{"compound": "Zn5MgS5Se", "space_group": "P3m1, no. 156", "system": "at the lattice parameters of CdZn5S5Se", "method": "CAM-B3LYP", "calculated smallest direct gap [eV]": 5.465}
{"compound": "cesium lithium iodide Cs2Li3I5", "space_group": "C2/m, no. 12", "system": "at 2 GPa", "method": "N12-SX", "calculated smallest direct gap [eV]": 5.059}
{"compound": "Y2CdSiO6", "space_group": "R-3, no. 148", "system": "at the lattice parameters of CdLa2SiO6", "method": "evGW0@PBEsol", "calculated smallest direct gap [eV]": 5.284}
{"compound": "Zn4CdSSe4", "space_group": "R3m, no. 160", "method": "hybrid DFT (HSE06)", "calculated smallest direct gap [eV]": 1.859, "harmonic mean of the directional hole effective masses [mₑ]": 0.423}
{"compound": "Mg2STe", "space_group": "P3m1", "system": "at 2 GPa", "method": "DFT (r2SCAN)", "calculated smallest direct gap [eV]": 2.193}
{"compound": "ZnBaAsF", "space_group": "P4/nmm, no. 129", "method": "hybrid DFT (HSE06)", "calculated smallest direct gap [eV]": 1.019}
{"compound": "GaIn5Se3S3", "space_group": "P3m1, no. 156", "method": "HSE06+D3(BJ)", "calculated smallest direct gap [eV]": 1.360, "harmonic mean of the directional hole effective masses [mₑ]": 0.300, "polycrystalline shear modulus in the Voigt-Reuss-Hill approximation [GPa]": 19.94, "Young's modulus (Voigt–Reuss–Hill average) [GPa]": 50.22, "C11 [GPa]": 85.75, "C12 [GPa]": 27.45}
{"compound": "BeZnS2", "space_group": "P3m1", "system": "-1% uniaxial strain along [1-100]", "method": "hybrid DFT (HSE06)", "calculated smallest direct gap [eV]": 4.312}
{"compound": "Cd5MgS4Se2", "space_group": "Cm, no. 8", "method": "GW (G0W0 from r2SCAN)", "calculated smallest direct gap [eV]": 2.349}
{"compound": "zinc-blende GaAs", "space_group": "F-43m", "experiment": "band gap = 1.42 eV (zincblende, 300 K, spectroscopic ellipsometry)", "method": "WC", "calculated smallest direct gap [eV]": 0.328}
{"compound": "1T-SnSe2", "system": "at 2 GPa", "experiment": "SnSe2 (CdI2 type, P-3m1) at ambient pressure: smallest direct gap = 1.97 eV (single crystal, 77 K, allowed direct transitions, optical absorption edge)", "method": "LDA (VWN)", "calculated smallest direct gap [eV]": 0.781}
{"compound": "zinc-blende LiF", "experiment": "LiF (Fm-3m): band gap = 14.2 eV", "method": "hybrid DFT (HSE06)", "calculated smallest direct gap [eV]": 10.03}
{"compound": "CsBrCl2", "space_group": "R-3m, no. 166", "method": "evGW0@r2SCAN", "calculated smallest direct gap [eV]": 5.929}
{"compound": "indium gallium sulfide In3GaS6", "space_group": "R3, no. 146", "method": "hybrid DFT (HSE06)", "calculated smallest direct gap [eV]": 1.607, "harmonic mean of the directional hole effective masses [mₑ]": 0.638}
{"compound": "BiRb2SbO4", "space_group": "C2, no. 5", "system": "ε_[100] = -1.5%, uniaxial", "method": "hybrid DFT (HSE06)", "calculated smallest direct gap [eV]": 3.029}
{"compound": "gallium nitride GaN", "space_group": "P42/mnm, no. 136", "system": "at 12 GPa", "experiment": "GaN (wurtzite, P63mc) at ambient pressure: band gap = 3.4 eV (at Γ)", "method": "hybrid DFT (HSE06)", "calculated smallest direct gap [eV]": 3.582}